Simulation summary

Si2GeC3 (space group Cm, no. 8), Cm order with 36% unlike pairs by PET-OMat-S (machine-learned potential) => volume 11 Å3/atom
potassium thallium bismuth hydride KTlBiH (space group P3m1, no. 156), on the lattice of KInBiH by r2SCAN50 (remark: doubtful) => calculated minimum vertical band gap 1.886 eV
copper silver titanium telluride Cu3AgTiTe4 (space group I222, no. 23), -0.8% biaxial strain in the (001) plane by PET-OMAD-S (machine-learned potential) => E(ε) − E(0) 0.644 meV atom⁻¹, ⟨σ∥⟩ (tension positive) -0.538 GPa
strontium hexafluoroaurate(V) (space group P-4m2, no. 115) by HSE06+D3 => volume 17 Å3/atom
Ni2Cu3 intermetallic (space group Immm, no. 71) by EAM (force field) => bulk modulus 131 GPa
BaSbAsO6 (space group P312, no. 149) by GW (G0W0 from r2SCAN) => calculated E_gap 5.7 eV
magnesium zinc selenide MgZnSe2 (space group R3m, no. 160) by PBEsol => lowest Γ-point phonon frequency excluding acoustic modes (imaginary reported as negative) 37.84 cm⁻¹
nickel(II) orthosilicate (space group Fd-3m, no. 227), +3% biaxial strain in the (001) plane by TASK => maximum local spin moment 1.738 μ_B; vs expt.: unstrained Ni2SiO4 (Pnma): ordered moment = 2.03 μB (for Ni, 2 K, neutron powder diffraction)
CH3PbNO (space group Pnma, no. 62) by PBEsol => me* 1.19 m0
PbAu2SiS4 (space group I222) by LDA => calculated E_gap 1.5 eV
yttrium titanium fluoride YTiF6 (space group Fm-3m, no. 225) by r2SCAN => volume 18 Å3/atom
Ti3Mo intermetallic (space group Imma, no. 74) by PET-MAD-S 1.6 (machine-learned potential) (remark: doubtful: it relaxed to a cell whose proportions differ from the given one's by over 8%) => ΔHf 0.0 eV atom⁻¹